Formula  Symmetry  Method  Result  measured
Ca3PbF8  Pm-3m  HSE06  enthalpy of formation -3.64 eV per atom  -
rock-salt TbSe  Fm-3m  PBEsol, at 300 K with vibrations  finite-temperature volume V at room temperature (DFT-PBEsol, vibrations included) 23.44 Å^3/atom  volume = 23.65 Å³/atom (diffraction)